First-principles data

hexagonal LiNbF3 (P6_3/mmc, #194)
functional: PET-OMat-S (machine-learned potential)
volume: 18.8 Å³/atom

B2 CdLa
functional: GGA-PBEsol
bulk modulus: 50 GPa

orthorhombic WVN2 (Pmm2, #25)
functional: GGA-PBEsol
lowest optical phonon at the zone centre (negative if imaginary): 217.7 cm⁻¹

monoclinic Sn2OF2 (C2/m, #12), [001] axis strained uniaxially by -1.5%
functional: DFT-LDA
theoretical band gap: 2.37 eV

rhombohedral ordered GaTe0.25Se0.5S0.25 (R3m, #160), ε_biax = +2.4% in the (0001) plane
functional: PBE+D3(BJ)
remark: doubtful: the gap is so narrow that the bands may be inverted
hole mass (harmonic mean over directions): 0.183 m_e

FePS3 (C2/m), -2.4% biaxial strain in the (001) plane
functional: rev-vdW-DF2
remark: not the ground state
lattice constant a: 5.712 Å
lattice constant b: 10.05 Å
lattice constant c: 6.580 Å
density: 3.357 g/cm³
mean distance to the nearest neighbour: 2.103 Å
shortest distance from S to its first shell of neighbours: 2.019 Å
experiment: FePS3 (monoclinic C2/m layered): a = 5.947, b = 10.3, c = 6.722 Å (diffraction, on the paper's own axes); unstrained FePS3 (C2/m): density 3.1 g/cm³ (X-ray density, X-ray diffraction)

cubic perovskite SrZrO3
functional: MACE-MPA-0 (machine-learned potential)
energy of formation: -3.35 eV/atom
experiment: SrZrO3 (Pnma): formation enthalpy -1767.3 kJ/mol (298 K)

MgSiN2 (P-6m2)
functional: r²SCAN+D3(BJ)
theoretical smallest direct gap: 1.308 eV
experiment: MgSiN2 (Pna21): smallest direct gap 6.35 eV (film, optical transmittance)

orthorhombic Mn2SeSO8 (Amm2, #38)
functional: GGA-PBEsol
hole mass (harmonic mean over directions): 1.126 m_e
largest spin moment on one atom: 4.479 μB

hexagonal MoP (P6_3/mmc, #194), [1-100] axis strained uniaxially by +3%
functional: PET-OMAD-S (machine-learned potential)
energy relative to the unstrained cell: 7.674 meV/atom
uniaxial stress, positive in tension: 5.773 GPa

TiSn2S3Se3, sheet, uniaxial strain ε_xx = -0.5%, x ∥ shortest lattice vector
functional: r2SCAN meta-GGA
remark: doubtful
electron affinity: 6.01 eV

rocksalt CsCl
functional: GGA-PBEsol
density: 3.409 g/cm³
mean distance to the nearest neighbour: 3.448 Å
lattice constant a: 6.897 Å
mean distance from the Cs site to its 6 nearest neighbours: 3.448 Å
experiment: density 3.23 g/cm³ (halite type, high-temperature phase), a = 7.02 Å (halite type, high-temperature phase)